Computed values

According to HSE06, Li7Sb (lithium antimonide) (space group P-6m2, No. 187) (on the lattice of Mg7Sb) has a theoretical band gap of 0.00 eV. At the LDA level, CaClI (space group C2/m, No. 12) shows a theoretical smallest direct gap of 3.963 eV. According to HSE06, LiCd2GaS4 (lithium cadmium gallium sulfide) (space group I-42m, No. 121) (-1.5% biaxial strain in the (001) plane) has a theoretical band gap of 3.04 eV. At the r2SCAN+SOC level, IrB (iridium boride) (space group P63/mmc, No. 194) shows a density of states within about 0.2 eV of the Fermi level of 0.147 states/eV per atom. At the optB86b-vdW level, ZrNbWN3 (zirconium niobium tungsten nitride) (space group P-3m1, No. 164) shows a volume of 10.9 Å³/atom. According to SevenNet-0 (machine-learned potential), CuBC4N4 (space group P-43m, No. 215) has a volume of 15.9 Å³/atom. At the r2SCAN level, Cd2ThS4 (cadmium thorium sulfide) (space group Cmmm, No. 65) shows an energy of formation of -1.29 eV/atom. According to OFR2, MgZn3S2Te2 (space group R3m, No. 160) has a volume of 24.4 Å³/atom. According to r2SCAN, BaSrCa2O2S2 (space group P3m1, No. 156) has a static permittivity of 9.2. According to GFN1-xTB (tight binding), ordered AlP0.5As0.5 (space group P3m1, No. 156) (at 2 GPa) has a volume of 20.9 Å³/atom. According to r2SCAN, BaZrO3 (barium zirconium oxide) (space group I4/mcm, No. 140) (+4.5% shear strain between [110] and [001]) has a mean distance to the nearest neighbour of 2.265 Å, a shortest distance from Zr to its first shell of neighbours of 2.104 Å and a longest distance from Zr to its first shell of neighbours of 2.106 Å. At the r2SCAN level, LiAg4H5 (lithium silver hydride) (space group I4/m, No. 87) shows a volume of 10.9 Å³/atom. According to r2SCAN, HfSnO4 (space group Cmmm) (-2.25% biaxial strain in the (100) plane) has an energy relative to the unstrained cell of 24.13 meV/atom and a mean in-plane stress, positive in tension of -14.26 GPa. According to HISS, the Au-Ag compound Au3Ag (space group Pmm2, No. 25) has a density of states within about 0.4 eV of the Fermi level of 0.214 states/eV per atom. According to r2SCAN, InAsO4 (space group I41/amd, No. 141) has a density of 5.772 g/cm³, a mean distance to the nearest neighbour of 1.782 Å, a lattice constant a of 6.847 Å and a lattice constant c of 6.227 Å. According to r2SCAN, Cd5PbS4Se2 (space group P3m1, No. 156) has a mean electron mass of 0.26 m_e. At the PBEsol+D3(BJ) level, AlN (aluminum nitride) shows a theoretical smallest direct gap of 4.205 eV. When it is measured, the band gap is 6.2 eV (2H, direct). According to SevenNet-0 (machine-learned potential), BaPbSnO4 (barium lead tin oxide) (space group Cmcm, No. 63) has a volume of 16.4 Å³/atom. At the TASK level, CaH4Se2Br2 (space group C2/m, No. 12) shows a theoretical band gap of 4.81 eV. According to PBEsol, Rb2PbF2Cl2 (space group I4/mmm, No. 139) (remark: without LO-TO splitting) has a top optical phonon of 196 cm-1. At the MACE-MPA-0 (machine-learned potential) level, ordered Hf0.5Zr0.5V5 (space group C2/m, No. 12) (remark: without LO-TO splitting) shows a top optical phonon of 250 cm-1. At the r2SCAN+rVV10 level, Ti3Ir (space group Immm) shows a volume of 15.4 Å³/atom. Experimentally, Ti3Ir (Pm-3n) has a volume of 15.64 Å³/atom (diffraction). At the DD-RSH-CAM level, CuPt-ordered InGaP2 (space group R3m) shows a theoretical band gap of 1.46 eV. Experimentally, it has a band gap of 1.8 eV (spontaneously ordered sample, approximate value). According to PBEsol, Ba3P2O2Se6 (space group P-3m1, No. 164) (+0.75% biaxial strain in the (0001) plane) (remark: without LO-TO splitting) has a top optical phonon of 1053 cm-1.